r2SCAN+rVV10 gives NbGeSiO6 (P2) a density of states within about 0.2 eV of the Fermi level of 0.240 states/eV per atom.

LDA gives Al3P2As (P-3m1) (+3% biaxial strain in the (0001) plane) a density of states within about 0.2 eV of the Fermi level of 0.366 states/eV per atom.

GFN1-xTB (tight binding) predicts that GeSi7 (R3) (-4.5% biaxial strain in the (0001) plane) has a density of states within about 0.2 eV of the Fermi level of 0.205 states/eV per atom, an energy relative to the unstrained cell of 39.51 meV/atom and a mean in-plane stress, positive in tension of -7.147 GPa.

PBE gives CrMoO6 (P4/mmm) a density of states within about 0.2 eV of the Fermi level of 0.515 states/eV per atom.

r2SCAN+D3(BJ) gives Al2Se2Te (R3m) a density of states within about 0.2 eV of the Fermi level of 0.194 states/eV per atom.

When HfN (Fm-3m) is measured, the C12 is 119 GPa (rock salt) and the C44 is 150 GPa (295 K, neutron scattering). PBE predicts that rock-salt HfN (Fm-3m) has a density of states within about 0.2 eV of the Fermi level of 0.316 states/eV per atom, a mean Fermi velocity of 10.55 10⁵ m/s, an elastic constant C12 of 109.0 GPa and an elastic constant C44 of 117.1 GPa.

PBE+D3(BJ) predicts that TaMoS4 (P-6m2) ((0001)-plane biaxial strain: -1.5%) has a density of states within about 0.2 eV of the Fermi level of 0.385 states/eV per atom, an energy relative to the unstrained cell of 7.436 meV/atom and a mean in-plane stress, positive in tension of -4.309 GPa.

r2SCAN predicts that CaCuHfO4 (I4mm) (remark: doubtful) has a density of states within about 0.2 eV of the Fermi level of 0.093 states/eV per atom.

r2SCAN gives La2TiRuO6 (P4/mmm) a density of states within about 0.2 eV of the Fermi level of 0.259 states/eV per atom.

PBE predicts that ordered PtGe0.5Si0.5 (Pmma) (+2% (001) biaxial strain, out-of-plane dimension fixed) has a density of states within about 0.2 eV of the Fermi level of 0.198 states/eV per atom.

rev-vdW-DF2 gives 2H-tantalum disulfide a density of states within about 0.2 eV of the Fermi level of 0.760 states/eV per atom.

LDA gives Sc3BPb (Pm-3m) (strained +1.5% in shear between [110] and [001]) a density of states within about 0.2 eV of the Fermi level of 0.280 states/eV per atom, an energy relative to the unstrained cell of 0.877 meV/atom and a shear stress of 0.979 GPa.

LDA gives CaPd2Si2 (I4/mmm) (under an applied pressure of 6 GPa) a density of states within about 0.2 eV of the Fermi level of 0.532 states/eV per atom.

PBEsol predicts that A15 Nb3Al (Pm-3n) (+0.5% biaxial strain in the (110) plane) has a density of states within about 0.2 eV of the Fermi level of 1.386 states/eV per atom and a mean in-plane stress, positive in tension of -0.144 GPa.

PBE+D3(BJ) predicts that NbWS2Te2 (P3m1) (+1.5% uniaxial strain along [11-20]) has a density of states within about 0.2 eV of the Fermi level of 0.640 states/eV per atom, an energy relative to the unstrained cell of 1.764 meV/atom and a uniaxial stress, positive in tension of 1.984 GPa.

PBE gives CsBiO3 (Pm-3m) (remark: doubtful) a density of states within about 0.2 eV of the Fermi level of 0.577 states/eV per atom.